compound & space group & system & functional & V/N [Å3/atom] & lab value \\
\hline
Sc₄AlGaN₆ & P4/nmm, #129 & - & PET-OMAD-S (machine-learned potential) & 10 & - \\
InS & I4/mcm, #140 & P = 2 GPa & MACE-MPA-0 (machine-learned potential) & 25 & InS (Pnnm) at ambient pressure: volume 23.29 Å³/atom (diffraction) \\
Mn₆GaSn & P6̄m2, #187 & alternating spin-up and spin-down (0001) planes & GGA-PBEsol & 13 & - \\
cubic SrTiO3 & Pm-3m & - & PET-OMat-S (machine-learned potential) & 12 & volume 11.91 Å³/atom (diffraction) \\
Ge2Hf3C3Sn2 & R3m & - & DFT-LDA & 18 & - \\
YGa₂N₃ & P3̄m1, #164 & - & GGA-PBE & 11 & - \\
WAlN₂ & P3m1, #156 & - & GGA-PBE & 11 & - \\
CaF2-type CoSi₂ & - & -0.75% (001) biaxial strain & GFN1-xTB (tight binding) & 14 & unstrained CoSi2 (Fm-3m): volume 12.87 Å³/atom (diffraction) \\
Ta₃MoVC₅ & R3m, #160 & - & GGA-PBE & 11 & - \\
Pd5NiGeSi2 & Amm2 & - & r²SCAN & 14 & - \\
SiGe & Cm & - & PET-OMAD-S (machine-learned potential) & 21 & - \\
TiWO5 & Pm & - & r²SCAN & 12 & - \\
InGa₃Te₄ & P3m1, #156 & - & PBE+D3(BJ) & 31 & - \\
Al₂NP & P3m1, #156 & P = 15 GPa & GGA-PBE & 14 & - \\
W₂CrN₃ & P6̄m2, #187 & P = 4 GPa & CHGNet 0.3.0 (machine-learned potential) & 9 & - \\
Ruddlesden-Popper Sr₃Mo₂O₇ & I4/mmm, #139 & - & RPBE & 14 & - \\
AuPd₃In₄ & P3m1, #156 & - & GGA-PBEsol & 19 & - \\
TiNbCo₄Al₂ & P4̄m2, #115 & +0.5% (001) biaxial strain & PET-OMat-S (machine-learned potential) & 13 & - \\
wurtzite SiC & - & +1.2% [11̄00] uniaxial strain & GFN1-xTB (tight binding) & 11 & unstrained SiC (P63mc): volume 10.34 Å³/atom (diffraction) \\
alpha-quartz GeO2 & P3221 & - & GGA-PBEsol & 14 & volume 13.54 Å³/atom (298 K, diffraction) \\
HfNb₂Mo₃N₆ & P3m1, #156 & - & PET-OMAD-S (machine-learned potential) & 10 & - \\
rock-salt ScBi & Fm-3m & - & r2SCAN+SOC & 27 & - \\
MnS₂ & Fd3̄m, #227 & +1.5% [111] uniaxial strain & MACE-MPA-0 (machine-learned potential) & 19 & unstrained MnS2 (Pa-3): volume 18.76 Å³/atom (diffraction) \\
TiRuBi & P6̄2m, #189 & P = 2 GPa & GGA-PBEsol & 18 & - \\
CoNi4Si10 & I4/mmm & -1% uniaxial strain along [100] & SevenNet-l3i5 (machine-learned potential) & 13 & - \\
Cu2InAlO4 & P2/m & - & r²SCAN & 12 & - \\
PdS₂ & Pbca, #61 & +1.6% (010) biaxial strain & PBE+D3(BJ) & 19 & unstrained PdS2 (Pbca): volume 18.99 Å³/atom (diffraction) \\
half-Heusler ScNiBi & F4̄3m, #216 & -2.4% (001) biaxial strain & GGA-PBEsol & 19 & - \\
Zn3O4 & Fd-3m & - & RPBE & 12 & - \\
layered LiTiO₂ & R3̄m, #166 & +0.8% [11̄00] uniaxial strain & GGA-PBE & 9 & - \\
Hf₂TiNbN₄ & Pmn2₁, #31 & +2% (001) biaxial strain & PET-OMAD-S (machine-learned potential) & 11 & - \\
CaCo₂S₄ & Fd3̄m, #227 & - & PBEsol+U & 18 & - \\